formula, space group, system, functional, remark, result, measured
Sn4Mg2CN, P-3m1, -, PET-OMAD-S (machine-learned potential), -, formation energy 0.40 eV/atom, -
ZnSnGePAs, P1, -2% biaxial strain in the (001) plane, HSE03+SOC, doubtful: the gap is so narrow that the bands may be crossed or inverted, computed band gap 0.10 eV, -
MoHf3C3N, Amm2, -, PET-MAD-S 1.6 (machine-learned potential), -, shear modulus (Hill average) 151.0 GPa; Young's modulus (Hill average) 373.7 GPa; Poisson's ratio (Hill average) 0.238; longitudinal speed of sound in a polycrystal 6.024 km/s; transverse speed of sound in a polycrystal 3.534 km/s; elastic Debye temperature 513.8 K, -
intermetallic CoPt6Fe5, Cmmm, at 2.5 gigapascals, PBEsol, -, volume 13.2 Å³/atom, -
tungsten aluminum oxide WAlO4, Immm, at 5 gigapascals, r2SCAN, -, density 7.633 g/cm³; change in volume -2.124 %, WAlO4 (C2/m) at ambient pressure: density 7.69 g/cm³ (single crystal)
intermetallic AgCo4Ni3, P3m1, "biaxial ε_∥ = -0.75%, (0001) plane", PBEsol, -, volume 11.1 Å³/atom, -
Sr3CoC3P2N, Pm, -, r2SCAN, doubtful, hole mass (harmonic mean over directions) 0.744 m_e, -
AlGa2BN4, Pm, -, MACE-MPA-0 (machine-learned potential), -, lowest optical phonon at the zone centre (negative if imaginary) -247.6 cm⁻¹, -
barium copper phosphide Ba2CuP2, Cmc2_1, -, r2SCAN, -, formation energy -0.91 eV/atom, -
silver zinc silicide Ag2ZnSi2, C2/m, -, HISS, -, lowest optical phonon at the zone centre (negative if imaginary) 48.29 cm⁻¹, -
rhombohedral perovskite NbKO3, -, "(11-20) biaxial strain, ε_∥ = -4.5%, ε_⊥ = 0", WC, -, mean electron effective mass 0.37 m_e, -
intermetallic Co2PdPt4, I4mm, -, PBEsol, -, volume 13.8 Å³/atom, -
C6H8Cl2N2Ni, P2/c, -, optB86b-vdW+U, doubtful, hole mass (harmonic mean over directions) 3.080 m_e, -
WMo3S7Te, Pm, -, HSE06, doubtful: it includes the strain energy of another functional's geometry, formation energy -0.81 eV/atom, -
silver hafnium nitride AgHf2N3, P-3m1, constrained to the NaHf2N3 lattice, LDA, -, mean electron effective mass 0.89 m_e, -
cesium silver gold sulfide Cs2AgAuS2, P-6m2, "P-6m2 ordered phase, 50% dissimilar pairs", r2SCAN, doubtful: the gap is so narrow that the bands may be crossed or inverted, computed band gap 0.10 eV, -
intermetallic Ru4CoIr7, C2, "ε_[010] = -1.2%, uniaxial", HSE06, -, "density of states within about 0.4 eV of the Fermi level 0.685 states/eV per atom; energy relative to the unstrained cell 4.067 meV/atom; uniaxial stress, positive in tension -8.340 GPa", -
intermetallic RuAl3, P6_3/mmc, -, HSE03, -, volume 15.1 Å³/atom, -
intermetallic TiAl2, Cmcm, constrained to the TiSi2 lattice, PBEsol, -, density of states within about 0.2 eV of the Fermi level 0.533 states/eV per atom, -
cesium potassium copper carbide CsK2Cu3C6, C2/m, -, PBEsol, -, computed band gap 1.71 eV, -
Co4Al3Ni, Immm, -, SevenNet-l3i5 (machine-learned potential), -, lowest optical phonon at the zone centre (negative if imaginary) -32.65 cm⁻¹, -
intermetallic Ni3Fe, P6_3/mmc, -, LDA, -, net magnetic moment 1.12 μB/atom, "Ni3Fe (Cu3Au type, Pm-3m): saturation moment per atom 1.2 μB (ordered, approximate)"
Pb4PtSe2Te3, I4mm, -, PBEsol, -, formation energy -0.28 eV/atom, -
AlTi2C MAX phase, P6_3/mmc, "(10-10) biaxial strain, ε_∥ = +4.5%, ε_⊥ = 0", PBEsol, -, computed band gap 0.00 eV, "unstrained AlTi2C (MAX phase, P63/mmc): band gap 0 eV (a metal, no gap)"
zirconium bismuth arsenide Zr3Bi2As, Cmcm, constrained to the Zr3Bi2Sb lattice, PBEsol, -, bulk modulus 81 GPa, -
V2TaC2, C2/c, -, PET-OMat-S (machine-learned potential), -, bulk modulus 233 GPa, -
intermetallic CeZnCd, P6_3/mmc, -, PBEsol, -, volume 21.2 Å³/atom, -
PdTe2Br6, P-1, -, LDA, doubtful: it includes the strain energy of another functional's geometry, formation energy -0.57 eV/atom, -
A15 RhNb3, -, -, GW (G0W0 from PBEsol), -, computed band gap 0.00 eV, "band gap 0 eV (a metal, no gap)"
intermetallic NiPd2Sn4, Cm, "(010) biaxial strain, ε_∥ = -4.5%, ε_⊥ = 0", LDA, -, density of states within about 0.2 eV of the Fermi level 0.356 states/eV per atom, -
MgInGaSiO6, R3, -, PBEsol, -, volume 9.9 Å³/atom, -
calcium magnesium lead phosphide CaMgPb2P4, I-4, -, PET-MAD-S 1.6+D3(BJ) (machine-learned potential), -, elastic constant C44 23.64 GPa; Poisson's ratio (Hill average) 0.366; longitudinal speed of sound in a polycrystal 4.014 km/s; transverse speed of sound in a polycrystal 1.847 km/s; elastic Debye temperature 203.4 K, -